Computed values

zinc-blende ZnS (space group F4̄3m) (-1% uniaxial strain parallel to [111]) was studied in HSE06@PBE, where its computed minimum direct band gap equals 3.374 eV. When unstrained ZnS (sphalerite, F-43m) is measured, the band gap is 3.6 eV (at Γ).

Cu₂InGaO₄ (space group P3̄m1) was studied in GGA-PBE, where its computed minimum direct band gap equals 1.040 eV.

Within rev-vdW-DF2, monoclinic selenium (space group P2₁/c) (biaxially strained by -1% in the (001) plane) is found to have a computed minimum direct band gap of 0.966 eV. In experiments on unstrained Se (β, P21/c), the band gap is 1.74 eV.

YAl₂N₃ (space group P3̄m1) (with the lattice vectors of YSc₂N₃) was studied in r2SCAN+rVV10, where its computed minimum direct band gap equals 2.062 eV.

ordered Ge₀.₁₂₅Si₀.₈₇₅C (space group R3m) was studied in rSCAN, where its computed minimum direct band gap equals 3.311 eV.

Within GLLB-SC, silica (space group C2) is found to have a computed minimum direct band gap of 10.17 eV. In experiments on SiO2 (P42/mnm), the optical gap is 8.75 eV (single crystal, 290 K, optical absorption threshold).

Within GW (G0W0 from PBE), CdI2-type magnesium chloride (biaxially strained by +0.5% in the (0001) plane) is found to have a computed minimum direct band gap of 8.055 eV. Experimentally, unstrained MgCl2 (R-3m) has a band gap of 9.2 eV.

titanium dioxide (space group P4₂/nmc) (with the lattice vectors of HfO₂) was studied in PBE+U, where its computed minimum direct band gap equals 2.466 eV. When unstrained TiO2 (anatase, I41/amd) is measured, the smallest direct gap is 3.5 eV.

Within r²SCAN, SnZrO3 (space group R3m) (+1% biaxial strain in the (0001) plane, other dimensions held) is found to have a computed minimum direct band gap of 3.203 eV.

LiBiHf2O6 (space group I-42m) (at 8 GPa) was studied in GGA-PBE, where its computed minimum direct band gap equals 2.339 eV.

BeBrCl (space group Pbam) was studied in HSE06@PBE, where its computed minimum direct band gap equals 7.152 eV.

Within HSE06, GaBP₂ (space group P4̄m2) (pressurized to 15 GPa) (remark: doubtful: the step to a band edge, which was taken from another method's bands, may not hold here) is found to have a computed minimum direct band gap of 1.150 eV.

Within optB88-vdW, ordered PbS₀.₃₇₅Se₀.₆₂₅ (space group Pm) (biaxially strained by -0.8% in the (001) plane) is found to have a computed minimum direct band gap of 0.307 eV.

PbGeO₂ (space group P4mm) was studied in GW (G0W0 from PBE), where its computed minimum direct band gap equals 2.079 eV.

Within r²SCAN, magnesium hafnate (space group I4/mcm) is found to have a computed minimum direct band gap of 2.752 eV.

Within HSE06@PBE, InAlS₃ (space group Cm) is found to have a computed minimum direct band gap of 2.608 eV.

Within GW (G0W0 from PBE), Sc₃C₂F (space group P3̄m1) is found to have a computed minimum direct band gap of 0.903 eV.

Within mBJ, ordered Ga₀.₅In₀.₅N (space group P4̄m2) is found to have a computed minimum direct band gap of 1.414 eV. When Ga0.5In0.5N (alloy, wurtzite, P63mc) is measured, the band gap is 1.75 eV (film, 295 K, optical absorption).

Within rSCAN, a 2D sheet of GST124 (uniaxially strained by +1% along a shortest lattice vector) is found to have a computed minimum direct band gap of 0.575 eV.

hexagonal Na3Sb (space group P63/mmc) (at 0.5 GPa) was studied in GW (G0W0 from PBE), where its computed minimum direct band gap equals 0.995 eV. Measurements on Na3Sb (hexagonal, P63/mmc) find a band gap of 1.1 eV (n-type photocathode).

A 2D sheet of BiSb₅Se₉ (in-plane uniaxial ε = +0.8%, ⊥ shortest lattice translation) was studied in LAK, where its computed minimum direct band gap equals 1.205 eV.

Pb₂ZrHfO₆ (space group P4mm) was studied in r²SCAN, where its computed minimum direct band gap equals 3.045 eV.

Within GW (G0W0 from LDA), ZrPtS₄ (space group P2/m) (+6.75% shear deformation between [010] and [001]) is found to have a computed minimum direct band gap of 1.402 eV.

Within HSEsol, a sheet of PtSe2 (+1% uniaxial strain in its plane, at right angles to a shortest lattice vector) is found to have a computed minimum direct band gap of 2.151 eV.